Mo₂SSe₃ (Imm2), neutral molybdenum vacancy defect (next to 4 S and 2 Se), 24 atoms/cell / rev-vdW-DF2 (remark: doubtful: the moment doesn't fit the electron count, so bands are partly filled on this k-mesh) / cell spin magnetic moment: 1.641 μB / maximum atom-resolved spin moment: 0.292 μB
ZrHfSe₄ (C2/m), nanosheet, 1-layer / LDA / E_vac − E_VBM: 5.73 eV
Ag₂O₃ (010) surface (Fdd2), 6.4 Å thick / PBE / calculated minimum vertical band gap: 0.275 eV
CuO (P42/mmc) / LDA / cell volume per atom: 10.5 Å³/atom; vs lab value: CuO (C2/c): volume 10.11 Å³/atom (diffraction)
Al₉Ir₂ (001) surface (P2₁/c), 13.1 Å thick / RPBE / DOS within ~0.2 eV of EF: 0.342 states/eV per atom
wurtzite CdTe (P6₃mc) / PET-OMAD-S (machine-learned potential) / cell volume per atom: 34.3 Å³/atom; vs lab value: CdTe (F-43m): volume 34.01 Å³/atom (diffraction)
Ti₂C (Fd3̄m), neutral interstitial hydrogen, 24-atom cell, C-rich growth conditions / PBEsol / formation enthalpy: -1.15 eV
MoTi₂Si₆ (001) surface (C222), 19.6 Å thick / LDA / DOS within ~0.2 eV of EF: 0.496 states/eV per atom
AlInN₂ (R3m) / HSEsol / calculated largest eigenvalue gap in the neighborhood of the Fermi level: 1.912 eV / calculated energy gap between occupied and unoccupied states: 1.912 eV; vs lab value: Al0.5In0.5N (alloy, wurtzite, P63mc): optical gap 2.56 eV (film, sputtered on sapphire, degenerate n-type 10^20-10^21 cm-3, Burstein-Moss shifted)
InAlAsP (Cm) / PBEsol+D3(BJ) / hole effective mass mh* harmonically averaged over directions: 0.220 mₑ
MnO₂, slab model of the (100) surface, thickness ~9 Å, S replacing the outermost O atoms / PBEsol / DOS within ~0.2 eV of EF: 0.283 states/eV per atom / electron spin polarization in an energy window around EF: 52.63 % / maximum atom-resolved spin moment: 2.797 μB
Ti3CN2 (I4/mmm), (001) surface, 19.1 Å film / PET-OMAD-S (machine-learned potential) / E_surf: 1.26 J/m^2